Computed values

TiSiO4 (I41md)
functional: rigid-ion Morse (force field)
lowest optical phonon frequency at Γ (imaginary shown as negative): -48.76 cm^-1

ordered WS0.5Se1.5 (Pmn21, #31), -2.25% equibiaxial strain in (001), other strain components zero
functional: PBE+D3(BJ)
lowest optical phonon frequency at Γ (imaginary shown as negative): 29.82 cm^-1

MoS2 (molybdenum disulfide), free-standing 2D crystal, with the lattice vectors of MoSe2
functional: PBE
lowest optical phonon frequency at Γ (imaginary shown as negative): 260.5 cm^-1

2H-tantalum disulfide, at 6 GPa
functional: PBE+D3(BJ)
lowest optical phonon frequency at Γ (imaginary shown as negative): 25.82 cm^-1

Fe2 O6 Pb1 Sr1 (P4/mmm, #123)
functional: MACE-MPA-0 (machine-learned potential)
lowest optical phonon frequency at Γ (imaginary shown as negative): -66.42 cm^-1

tetradymite-type Sb2SeTe2 (R-3m), -1% biaxial strain in the (0001) plane
functional: SevenNet-l3i5+D3(BJ) (machine-learned potential)
lowest optical phonon frequency at Γ (imaginary shown as negative): 42.47 cm^-1

ordered Cd0.5Hg0.5S (P3m1, #156)
functional: Stillinger-Weber (force field)
lowest optical phonon frequency at Γ (imaginary shown as negative): 74.46 cm^-1

Sb3 Sc1 Se2 Te4 (R3m, #160)
functional: PET-OMat-S+D3(BJ) (machine-learned potential)
lowest optical phonon frequency at Γ (imaginary shown as negative): 22.22 cm^-1

ordered Rb0.5K0.5Au (Fm-3m, #225), at 2 GPa
functional: optB88-vdW
lowest optical phonon frequency at Γ (imaginary shown as negative): 47.08 cm^-1

Ge2 P2 Te1, free-standing 2D crystal, isotropic in-plane strain of -2.4%
functional: LDA
lowest optical phonon frequency at Γ (imaginary shown as negative): 15.61 cm^-1

cubic antiperovskite lithium oxybromide
functional: LDA
lowest optical phonon frequency at Γ (imaginary shown as negative): 171.1 cm^-1

ordered Ga0.8Al0.2P (R3m, #160)
functional: PET-OMat-S+D3(BJ) (machine-learned potential)
lowest optical phonon frequency at Γ (imaginary shown as negative): 55.99 cm^-1

ordered AlP0.375As0.25Sb0.375 (P3m1, #156)
functional: PET-MAD-S 1.6 (machine-learned potential)
lowest optical phonon frequency at Γ (imaginary shown as negative): 31.76 cm^-1

ordered In0.6Ga0.2Al0.2N (R3m, #160)
functional: PET-OMat-S (machine-learned potential)
lowest optical phonon frequency at Γ (imaginary shown as negative): 57.90 cm^-1

ordered InP0.25As0.5Sb0.25 (Pm, #6)
functional: PET-MAD-S 1.6 (machine-learned potential)
lowest optical phonon frequency at Γ (imaginary shown as negative): 36.73 cm^-1

hexagonal sodium antimonide (P63/mmc, #194), +1% strain applied along the [1-100] axis
functional: PBEsol
lowest optical phonon frequency at Γ (imaginary shown as negative): 44.78 cm^-1

Cu1 H1 O6 P2 (R32, #155)
functional: MACE-MPA-0 (machine-learned potential)
lowest optical phonon frequency at Γ (imaginary shown as negative): -1042 cm^-1

In1 O6 Sc1 Zn3 (R3m, #160)
functional: MACE-MPA-0 (machine-learned potential)
lowest optical phonon frequency at Γ (imaginary shown as negative): 53.59 cm^-1

AlPO4 (aluminum phosphate) (I-4, #82), biaxial ε∥ = -2%, (001) plane
functional: PBEsol
lowest optical phonon frequency at Γ (imaginary shown as negative): 128.1 cm^-1
ε∞ (isotropic average): 2.207
directionally averaged long-wavelength refractive index: 1.486
birefringence Δn (ne − no): 0.009
experimental value: unstrained AlPO4 (P3221): electronic permittivity 2.32 (in the basal plane, optical value quoted from Weber's handbook); unstrained AlPO4 (berlinite, P3121): refractive index 1.524 (at 589 nm)

L12-ordered Cu3Ag, biaxial ε∥ = +2%, (001) plane
functional: PET-OMat-S (machine-learned potential)
lowest optical phonon frequency at Γ (imaginary shown as negative): 108.7 cm^-1

Cu1 Ni1 V6 (Pm-3, #200)
functional: optB88-vdW
lowest optical phonon frequency at Γ (imaginary shown as negative): 147.7 cm^-1

WTe2 (tungsten ditelluride), free-standing 2D crystal
functional: revPBE
lowest optical phonon frequency at Γ (imaginary shown as negative): 117.5 cm^-1

Al2 Au1 Co1 Ga2 (R-3m, #166)
functional: MACE-MPA-0 (machine-learned potential)
lowest optical phonon frequency at Γ (imaginary shown as negative): 77.79 cm^-1

Ga6AlP4As3 (R3m)
functional: GFN1-xTB (tight binding)
lowest optical phonon frequency at Γ (imaginary shown as negative): 33.46 cm^-1